Calculated properties

## HgTeSe2, S substituting for Se in a sheet, 1 in 24
hybrid DFT (HSE06) results
a-axis lattice constant: 3.985 Å
b-axis lattice constant: 6.730 Å
thickness between the outermost atoms: 2.999 Å
mean dopant–nearest-neighbour distance: 2.339 Å
areal strain based on area per atom: -0.274 %

## GeSi13 [R3m, rhombohedral], P replacing Si (site 2 of 13), 7.69% P substitution
DFT (r2SCAN) results
a-axis lattice constant: 3.869 Å
unit-cell parameter c: 64.92 Å
average nearest-neighbor distance at the 4-coordinate dopant site: 2.311 Å
relative change in volume per atom: -1.207 %

## TaRhCu4 [F-43m, cubic], Pd replacing Cu, 25% Pd substitution
DFT (r2SCAN) results
a-axis lattice constant: 6.840 Å
average nearest-neighbor distance at the 6-coordinate dopant site: 2.441 Å
relative change in volume per atom: 6.032 %

## Ca2Mg3Pd [R-3m, rhombohedral]
DFT (r2SCAN) results
a-axis lattice constant: 5.997 Å
unit-cell parameter c: 14.20 Å

## ordered GaP0.5Sb0.5 [P3m1, trigonal], Sn replacing Sb (site 2 of 2), 1 out of 8
DFT (r2SCAN) results
a-axis lattice constant: 4.068 Å
unit-cell parameter c: 13.58 Å
average nearest-neighbor distance at the 4-coordinate dopant site: 2.565 Å
relative change in volume per atom: -0.308 %

## Na3VBr6 [C2]
DFT (r2SCAN) results
a-axis lattice constant: 7.182 Å
b-axis lattice constant: 12.14 Å
unit-cell parameter c: 7.102 Å
ρ_calc: 3.428 g/cc
average nearest-neighbour interatomic distance: 2.674 Å
β (conventional cell): 110.3 degrees

## ZrTa2AlC2 [P6_3/mmc, hexagonal]
DFT (r2SCAN) results
a-axis lattice constant: 3.164 Å
unit-cell parameter c: 19.27 Å

## TaMoN [P4/nmm, tetragonal], Sb replacing Mo, 12.5% Sb substitution
DFT (r2SCAN) results
a-axis lattice constant: 3.063 Å
unit-cell parameter c: 8.021 Å
mean dopant–nearest-neighbour distance: 2.615 Å
relative change in volume per atom: 1.710 %

## Rh3Ni [Pm-3m, cubic], Zn replacing Ni, 1 out of 8
DFT (r2SCAN) results
a-axis lattice constant: 3.751 Å
average nearest-neighbor distance at the 12-coordinate dopant site: 2.678 Å
relative change in volume per atom: 0.499 %

## ScTiAl6 [P4/mmm], Si substituting for Al (next to 8 Al, 2 Sc and 2 Ti), 1 in 24
DFT (r2SCAN) results
a-axis lattice constant: 4.021 Å
unit-cell parameter c: 7.994 Å
average nearest-neighbor distance at the 12-coordinate dopant site: 2.826 Å
relative change in volume per atom: -0.583 %

## magnesium aluminium oxide spinel, Cu replacing Al, 1 out of 16
DFT (r2SCAN) results
a-axis lattice constant: 8.092 Å
average nearest-neighbor distance at the 6-coordinate dopant site: 1.994 Å
relative change in volume per atom: 0.527 %

## KAcSeTe [R3m, rhombohedral], Cl replacing Se, 1 out of 7
DFT (r2SCAN) results
a-axis lattice constant: 4.688 Å
unit-cell parameter c: 23.75 Å
average nearest-neighbor distance at the 6-coordinate dopant site: 3.383 Å
relative change in volume per atom: -1.034 %

## Fe2Pt2PdNi3 [P4mm, tetragonal]
DFT (r2SCAN) results
a-axis lattice constant: 3.777 Å
unit-cell parameter c: 7.199 Å

## V4O9N [P1, triclinic], closely spaced impurity pair
r²SCAN+D3(BJ) results
a-axis lattice constant: 7.279 Å
b-axis lattice constant: 7.520 Å
unit-cell parameter c: 7.643 Å
minimum distance between the two nitrogen atoms: 2.670 Å

## HfSn3O8 [Cm, monoclinic]
hybrid DFT (HSE06) results
a-axis lattice constant: 15.16 Å
b-axis lattice constant: 3.191 Å
unit-cell parameter c: 10.67 Å

## TiAu4 [I4/m, tetragonal], Hf replacing Au, 6.25% Hf substitution
DFT (r2SCAN) results
a-axis lattice constant: 6.546 Å
unit-cell parameter c: 4.020 Å
average nearest-neighbor distance at the 12-coordinate dopant site: 2.909 Å
relative change in volume per atom: 1.608 %

## vanadyl molybdate (VMoO5) [P4/n, tetragonal], Fe replacing vanadium, 1 out of 4
r²SCAN+rVV10 results
a-axis lattice constant: 6.567 Å
mean dopant–nearest-neighbour distance: 1.759 Å

## L12 Ni3Sn [Pm-3m], Ti substituting for Sn, 25% Ti
DFT (r2SCAN) results
a-axis lattice constant: 3.660 Å
average nearest-neighbor distance at the 12-coordinate dopant site: 2.544 Å
relative change in volume per atom: -2.300 %

## La3YO6 [R-3, rhombohedral], Pb replacing Y (site 1 of 2), 1 out of 4
DFT (r2SCAN) results
a-axis lattice constant: 10.19 Å
unit-cell parameter c: 11.76 Å
average nearest-neighbor distance at the 6-coordinate dopant site: 2.350 Å
relative change in volume per atom: 0.710 %

## Ti2Co2Ni2GaAl [P-4m2]
DFT (r2SCAN) results
a-axis lattice constant: 4.134 Å
unit-cell parameter c: 5.859 Å

## AlB2-type uranium diboride, Nb replacing U, 1 out of 12
DFT (r2SCAN) results
a-axis lattice constant: 3.082 Å
unit-cell parameter c: 3.971 Å
average nearest-neighbor distance at the 12-coordinate dopant site: 2.596 Å
relative change in volume per atom: -0.880 %

## CaYPd6 [P-6m2, hexagonal]
DFT (r2SCAN) results
a-axis lattice constant: 5.853 Å
unit-cell parameter c: 4.665 Å

## δ-Al3Ni2, Pt replacing Ni, 1 out of 12
DFT (r2SCAN) results
a-axis lattice constant: 4.018 Å
unit-cell parameter c: 4.904 Å
average nearest-neighbor distance at the 11-coordinate dopant site: 2.598 Å
relative change in volume per atom: 1.689 %

## ordered Mg0.25Cd0.5Hg0.25Te [Pm, monoclinic]
hybrid DFT (HSE06) results
a-axis lattice constant: 7.988 Å
b-axis lattice constant: 4.635 Å
unit-cell parameter c: 8.000 Å

## double perovskite MgLa2TiO6, C replacing O (site 3 of 3), 1 out of 24
DFT (r2SCAN) results
a-axis lattice constant: 5.593 Å
b-axis lattice constant: 5.623 Å
unit-cell parameter c: 9.685 Å
average nearest-neighbor distance at the 2-coordinate dopant site: 2.131 Å
relative change in volume per atom: 1.333 %

## MoPtPd, film with its surfaces parallel to the (110) planes, thickness ≈ 11 Å, indices referred to the ordered cell
DFT (PBEsol) results
a-axis lattice constant: 4.782 Å
b-axis lattice constant: 8.206 Å
average nearest-neighbour interatomic distance: 2.652 Å
thickness between the outermost atoms: 9.089 Å

## LaBiO4, film with its surfaces parallel to the (001) planes, thickness ≈ 10 Å, indices referred to the ordered cell
DFT (PBEsol) results
a-axis lattice constant: 7.396 Å
b-axis lattice constant: 11.49 Å
average nearest-neighbour interatomic distance: 2.135 Å
thickness between the outermost atoms: 9.467 Å

## ε-titanium(II) oxide
DFT (r2SCAN) results
a-axis lattice constant: 4.977 Å
unit-cell parameter c: 2.868 Å
experimental value: a = 4.994, c = 2.877 Å (single crystal, X-ray diffraction)

## Nb3Au2 [I4/mmm, tetragonal]
DFT (r2SCAN) results
a-axis lattice constant: 3.401 Å
unit-cell parameter c: 15.29 Å
ρ_calc: 12.63 g/cc
average nearest-neighbour interatomic distance: 2.844 Å
minimum distance between any two atoms: 2.843 Å
experimental value: a = 3.38, c = 15.18 Å (diffraction)

## chalcopyrite AgGaS2 [I-42d], Nb substituting for Ag, 1 in 8
DFT (r2SCAN) results
a-axis lattice constant: 5.698 Å
unit-cell parameter c: 10.64 Å
average nearest-neighbor distance at the 4-coordinate dopant site: 2.400 Å
relative change in volume per atom: 0.469 %

## Y3AsTe2 [P-3m1, trigonal], La replacing Y (next to 3 As and 3 Te), 1 out of 12
DFT (r2SCAN) results
a-axis lattice constant: 4.272 Å
unit-cell parameter c: 10.69 Å
average nearest-neighbor distance at the 6-coordinate dopant site: 3.104 Å
relative change in volume per atom: 1.468 %

## MgRhGa [P31m, trigonal], Cd replacing Mg, 1 out of 9
DFT (r2SCAN) results
a-axis lattice constant: 6.424 Å
unit-cell parameter c: 4.065 Å
average nearest-neighbor distance at the 15-coordinate dopant site: 3.073 Å
relative change in volume per atom: 0.206 %